NiV3S6 (C2/c) / DFT (r2SCAN) / calculated band gap 0.00 eV
Ca1 Hf1 Lu2 O6 (Pmn2₁), ISPIN = 1 / DFT (r2SCAN) / formation energy -3.61 eV/atom
Li1 O1 Tl1 (Pmmn) / r2SCAN+rVV10 / volume 16.3 Å³/atom
Al3 Si3 Yb2 (Amm2) / DFT (r2SCAN) / volume 18.8 Å³/atom
magnesium hafnate (MgHfO₃) (R3c) / r2SCAN0 / calculated least direct gap 8.19 eV / density 7.44 g/cm³ / energy above competing phases 38 meV/atom
Co1 Fe2 Sn3 (Cmmm) / DFT (r2SCAN) / density 7.97 g/cm³ / energy above competing phases 167 meV/atom / cohesive energy 3.89 eV/atom / states at Fermi level 0.56 per eV per atom
K1 Li1 Te1 (P4/nmm) / DFT (r2SCAN) / volume 30.1 Å³/atom [experiment: volume = 30.12 Å³/atom (diffraction)]
Cl4 I2 W1 (C2/m) / HSEsol / magnetic moment 0.00 μB/atom
La1 Li1 P2 Sn1 (Cmc2₁) / DFT (r2SCAN) / calculated least direct gap 1.12 eV
Tc4Al11 (C2/m) / DFT (r2SCAN) / volume 14.4 Å³/atom
B1 C1 Mn1 V1 (Cmcm) / DFT (r2SCAN) / largest atomic moment 1.68 μB / magnetisation 0.00 T / size of the spin polarisation at Fermi level 0.0 % / lead of parallel spins over the best other order -80 meV per magnetic atom
Ge1 Mn1 Nb1 (P6̄2m) / DFT (r2SCAN) / density 7.93 g/cm³ / energy above competing phases -65 meV/atom / cohesive energy 4.95 eV/atom / states at Fermi level 0.57 per eV per atom
Ca1 H3 O3 Rb1 (P1) / r2SCAN+rVV10 / density 2.92 g/cm³ / cohesive energy 4.13 eV/atom
Ga2 S2 Se1 (Imm2) / r2SCAN+D4 / formation energy -0.77 eV/atom
Ca1 Ir1 Ni1 (Imma) / DFT (r2SCAN) / largest atomic moment 0.15 μB / magnetisation 0.05 T / size of the spin polarisation at Fermi level 7 %
KTiBi (P4/nmm) / DFT (PBE) / magnetic moment 0.00 μB/atom
Co2 Nb1 Pd1 (I4/mmm) / DFT (r2SCAN) / largest atomic moment 1.79 μB / magnetisation 0.00 T / size of the spin polarisation at Fermi level 0.0 % / lead of parallel spins over the best other order -109 meV per magnetic atom
Cl1 P1 Sr2 (R3̄m) / G0W0@r2SCAN / calculated excess of the least direct gap over the band gap by G0W0, before the exciton 0.00 eV
Hf7 Mg2 Os3 Rh6 (P3̄m1) / DFT (PBE) / calculated band gap 0.00 eV
Ba2 Mn1 O6 Ru1 (R3̄m) / DFT (r2SCAN) / largest atomic moment 3.83 μB / magnetisation 0.09 T
GdNiZnGa3 (Pmma) / r2SCAN+rVV10 / largest atomic moment 7.09 μB / magnetisation 0.00 T / size of the spin polarisation at Fermi level 0.0 % / lead of parallel spins over the best other order -7 meV per magnetic atom
Mg3 Mn1 S4 (Pm3̄m) / DFT (r2SCAN) / density 3.03 g/cm³ / energy above competing phases 11 meV/atom / cohesive energy 4.05 eV/atom
SrCa2Cl6 (Immm), ion: Cl, by: vacancy / the learned potential PET-MAD (on structures that it relaxed and DFT didn't) / migration barrier for Cl by vacancies, by a learned potential 0.10 eV / migration barrier for Cl by vacancies in all three directions, by a learned potential 0.21 eV
rhombohedral sodium azide / DFT (PBE) / bulk modulus 25 GPa [experiment: NaN3 (C2/m): bulk modulus = 17.56 GPa (equation of state)]
Mg7 Pb5 Rb6 (I4mm) / DFT (r2SCAN) / magnetic moment 0.00 μB/atom
Pa1 Ti1 U1 (P6̄m2) / DFT (r2SCAN) / largest atomic moment 0.84 μB / magnetisation 0.00 T / size of the spin polarisation at Fermi level 0.0 % / lead of parallel spins over the best other order -39 meV per magnetic atom
vanadium(III) bromide (VBr₃) (P6₃/mcm) / r2SCAN+U+rVV10 / largest atomic moment 1.79 μB / magnetisation 0.00 T / lead of parallel spins over the best other order -21 meV per magnetic atom
Na3VCl6 (P-31c) / DFT (PBE) / largest atomic moment 1.70 μB / magnetisation 0.00 T / lead of parallel spins over the best other order -1 meV per magnetic atom
Br5 Cs4 Tl1 (C2/m) / r2SCAN+rVV10 / formation energy -1.83 eV/atom
As1 Mg1 O6 Sb1 (P312) / DFT (r2SCAN) / formation energy -1.80 eV/atom
K2 Mn2 O17 V9 (P1) / r2SCAN+U / calculated least direct gap 0.35 eV
orthorhombic tin tungstate / DFT (r2SCAN) / magnetic moment 0.00 μB/atom